DFT results

Calculations on Ni7RuSi12 (C222) with mTASK yield a mean density of states in a window of roughly ±0.4 eV centred on E$_F$ of 0.350 states/eV per atom.
Calculations on ZrNb$_2$CN$_2$ (P$\bar{3}$m1) with DFT-PBEsol yield a mean density of states in a window of roughly ±0.4 eV centred on E$_F$ of 0.374 states/eV per atom.
With DFT-PBEsol, we obtain for Si$_{Al}$ in Ti$_2$AgAl$_3$ (R$\bar{3}$m) (substituted fraction x = 1/12) a mean density of states in a window of roughly ±0.4 eV centred on E$_F$ of 0.832 states/eV per atom and a maximum local spin moment of 0.000 μ_B.
Calculations on LaFeAl$_4$ (Pmma) with r2SCAN+SOC yield a mean density of states in a window of roughly ±0.4 eV centred on E$_F$ of 0.574 states/eV per atom.
Calculations on Hf$_{Sc}$ (site 2 of 3) in LaSc$_3$Zn$_4$ (P4/mmm) (substituted fraction x = 1/12) with DFT-HSE06 yield a mean density of states in a window of roughly ±0.4 eV centred on E$_F$ of 0.656 states/eV per atom.
With DFT (LDA), we obtain for Ca2Nb3O8 (C2/m) (remark: doubtful: a missing or small moment may come from starting with too little spin, or none) a mean density of states in a window of roughly ±0.4 eV centred on E$_F$ of 0.303 states/eV per atom.
With DFT-PBEsol, we obtain for Va$_{N}^{×}$ (next to 6 Zr) in HfZr$_3$N$_4$ (P$\bar{6}$m2) (simulation box of 32 atoms) a mean density of states in a window of roughly ±0.4 eV centred on E$_F$ of 0.307 states/eV per atom.
With SOGGA, we obtain for N$_{i}^{×}$ in Ta$_2$Nb$_2$VN$_5$ (P$\bar{6}$m2) (simulation box of 40 atoms) a mean density of states in a window of roughly ±0.4 eV centred on E$_F$ of 0.175 states/eV per atom.
With HSE03, we obtain for a neutral Hf vacancy in HfTa5C6 (P-3m1) (48-atom cell) a mean density of states in a window of roughly ±0.4 eV centred on E$_F$ of 0.253 states/eV per atom.
With DFT-PBEsol, we obtain for Pt$_{Cu}$ in CuF$_3$ (Im$\bar{3}$) (substituted fraction x = 1/8) a mean density of states in a window of roughly ±0.4 eV centred on E$_F$ of 0.520 states/eV per atom.
Calculations on Va$_{Hf}^{×}$ in Ba$_2$HfMoO$_6$ (Fm$\bar{3}$m) (simulation box of 40 atoms) with OFR2 (remark: doubtful) yield a mean density of states in a window of roughly ±0.4 eV centred on E$_F$ of 0.168 states/eV per atom, a spin polarisation in the vicinity of the Fermi level of -6.52 %, a net μ$_{spin}$ per cell of 1.596 μ_B and a maximum local spin moment of 0.584 μ_B.
Calculations on Re$_{V}$ in VCo$_3$ (Pm$\bar{3}$m) (substituted fraction x = 1/8) with rev-vdW-DF2 yield a mean density of states in a window of roughly ±0.4 eV centred on E$_F$ of 0.973 states/eV per atom.
With PBEsol+SOC, we obtain for Sn$_{i}^{×}$ in V$_2$SnO$_6$ (P$\bar{3}$1m) (simulation box of 27 atoms) a mean density of states in a window of roughly ±0.4 eV centred on E$_F$ of 0.485 states/eV per atom and a maximum absolute site-resolved orbital moment m$_{orb}$ of 0.018 μ_B.
Calculations on Re$_{Mo}$ in SnW$_2$MoS$_8$ (P$\bar{6}$m2) (substituted fraction x = 1/4) with rVV10 yield a mean density of states in a window of roughly ±0.4 eV centred on E$_F$ of 0.182 states/eV per atom.
With r2SCAN+SOC, we obtain for Sn3Si5Ge8 (R3m) a mean density of states in a window of roughly ±0.4 eV centred on E$_F$ of 0.054 states/eV per atom.
With DFT-PBEsol, we obtain for MgMn$_6$Sn$_6$ (P6/mmm) a mean density of states in a window of roughly ±0.4 eV centred on E$_F$ of 0.607 states/eV per atom, a spin polarisation in the vicinity of the Fermi level of -28.88 % and a maximum local spin moment of 2.330 μ_B. In the lab, MgMn6Sn6 (P6/mmm) shows an ordered moment of 2.32 μB (powder, for Mn, 2 K, neutron diffraction).
With DFT-r2SCAN, we obtain for Sr$_4$Pd$_8$In$_3$Ga (Fmm2) a mean density of states in a window of roughly ±0.4 eV centred on E$_F$ of 0.358 states/eV per atom and an E$_{mix}$ (ref. SrPd$_2$In and SrPd$_2$Ga, both Pmmn) of 2.646 meV/atom.
Calculations on a neutral C interstitial in LaCoC (P42/mmc) (24-atom cell) with rMGGAC yield a mean density of states in a window of roughly ±0.4 eV centred on E$_F$ of 0.573 states/eV per atom.
With DFT-HSE06, we obtain for Cr$_3$Si (Pm$\bar{3}$n) a mean density of states in a window of roughly ±0.4 eV centred on E$_F$ of 0.476 states/eV per atom.
With DFT-PBEsol, we obtain for Pt substituting for Pd (site 3 of 3) in Sr2Pd4Ge3Si (P-4m2) (1 in 16) a mean density of states in a window of roughly ±0.4 eV centred on E$_F$ of 0.508 states/eV per atom.
With r2SCAN+SOC, we obtain for Hf$_{Rh}^{×}$ in HfZr$_2$Rh$_2$NiAl$_3$ (Cm) (simulation box of 27 atoms) a mean density of states in a window of roughly ±0.4 eV centred on E$_F$ of 0.521 states/eV per atom.
Calculations on Va$_{Ir}^{×}$ in HfIrGe (Pnma) (simulation box of 24 atoms) with DFT-r2SCAN yield a mean density of states in a window of roughly ±0.4 eV centred on E$_F$ of 0.484 states/eV per atom.
With OFR2, we obtain for Mg$_3$TiTa$_3$N$_8$ (R$\bar{3}$m) a mean density of states in a window of roughly ±0.4 eV centred on E$_F$ of 0.170 states/eV per atom.
With DFT-PBEsol, we obtain for a neutral Ti vacancy in TiNb2As (P1) (32-atom cell) (remark: doubtful: it relaxed to a cell whose proportions differ from the given one's by over 8%) a mean density of states in a window of roughly ±0.4 eV centred on E$_F$ of 0.846 states/eV per atom.
Calculations on Cu$_{Rh}^{×}$ in Rh$_2$Cu (P$\bar{3}$m1) (simulation box of 27 atoms) with DFT-r2SCAN yield a mean density of states in a window of roughly ±0.4 eV centred on E$_F$ of 1.149 states/eV per atom.
With r2SCAN+SOC, we obtain for a neutral Sc-on-Se antisite (5-fold site) in MgY3Sc3Se8 (R-3m) (30-atom cell) a mean density of states in a window of roughly ±0.4 eV centred on E$_F$ of 0.460 states/eV per atom.
With DFT-PBEsol, we obtain for Cu$_3$InO$_6$ (C2/m) a mean density of states in a window of roughly ±0.4 eV centred on E$_F$ of 0.616 states/eV per atom, a spin polarisation in the vicinity of the Fermi level of 0.46 % and a maximum local spin moment of 0.202 μ_B.
Calculations on a neutral S vacancy (site 3 of 4) in TaNb2MoS8 (Pmm2) (24-atom cell) with r2SCAN+D3(BJ) (remark: doubtful: the average over energy may be far from the value at the Fermi level itself, and can even change the other way) yield a mean density of states in a window of roughly ±0.4 eV centred on E$_F$ of 0.485 states/eV per atom.
With DFT-PBEsol, we obtain for ScHf3N2 (P-3m1) a mean density of states in a window of roughly ±0.4 eV centred on E$_F$ of 0.714 states/eV per atom.
With r2SCAN+D3(BJ), we obtain for Lu$_{Y}$ in MgY$_2$Cu$_2$ (P4/mbm) (x_Lu = 25%) a mean density of states in a window of roughly ±0.4 eV centred on E$_F$ of 0.793 states/eV per atom.
With r2SCAN+rVV10, we obtain for CuCo$_2$O$_4$ spinel a mean density of states in a window of roughly ±0.4 eV centred on E$_F$ of 0.550 states/eV per atom, a spin polarisation in the vicinity of the Fermi level of -61.32 % and a maximum local spin moment of 0.441 μ_B.
With rVV10, we obtain for Cu$_{Sb}^{×}$ in CaCu$_2$Sb$_2$O$_4$Se$_2$ (I4/mmm) (simulation box of 44 atoms) (remark: doubtful: it relaxed to a cell whose proportions differ from the given one's by over 8%) a mean density of states in a window of roughly ±0.4 eV centred on E$_F$ of 0.475 states/eV per atom.